Crystal, Space group, System, observed, Theory, Remark, Average volume per atom [Å^3/atom]
In5RhLa, P4/mmm, -, -, SevenNet-l3i5 (machine-learned potential), -, 24.7
InAlP2, P3m1, at 4 GPa, -, mBEEF, -, 21.9
Ru2GeSn, P4/mmm, -, -, HSE06, -, 14.8
WZnO4, C2/c, -, "WZnO4 (P2/c): volume = 11.07 Å³/atom (293 K, diffraction)", rVV10, -, 12.4
Ge3SnO6, R-3, -, -, PBEsol, -, 12.1
In3AsO4, P63, -, -, PBEsol, -, 18.9
TiZr4WN6, P4mm, -, -, r2SCAN, -, 11.3
MoWSi2C4, P3m1, -, -, SevenNet-0 (machine-learned potential), -, 11.5
AuLiH2, R-3m, -, -, SevenNet-l3i5+D3(BJ) (machine-learned potential), -, 10.7
Ga2InSc6S3, C2/m, -, -, HSE06, -, 19.7
BaLiAs, P4/nmm, -, -, HSE06, -, 26.2
NiCeO3, R-3c, -, -, PBEsol, -, 10.7
MgZn2Ga3, Cmmm, -, -, r2SCAN, -, 16.6
V2WTaGe2, P4mm, -, -, mBEEF, -, 14.5
Ru2W3Ta2, R-3m, -, -, r2SCAN, -, 15.8
Tl4CdSb4Te, R3m, -, -, r2SCAN, -, 37.2
Mg4Co2Fe, I4/mmm, -, -, r2SCAN, doubtful: it relaxed to a cell whose proportions differ from the given one's by over 8%, 17.2
RbK3Ge2As4, Cm, uniaxial strain ε = -2% along [100], -, MACE-MPA-0+D3(BJ) (machine-learned potential), -, 30.3
As2OSe2, C2/m, -, -, r2SCAN+D3(BJ), -, 21.7
ZrGe, F-43m, -, -, r2SCAN, -, 28.7
SnZnF6, R-3, under biaxial strain of +1.5% in the (0001) plane, unstrained SnZnF6 (R-3): volume = 13.55 Å³/atom (diffraction), PBEsol, -, 14.0
MoLi3O3F3, R3, pressurized to 6 GPa, -, r2SCAN, -, 9.4
Mg2BaO3, Immm, -, -, rMS-RPBEl, -, 13.7
NiP, Cmcm, -, NiP (Pbca): volume = 12.72 Å³/atom (diffraction), r2SCAN, -, 12.1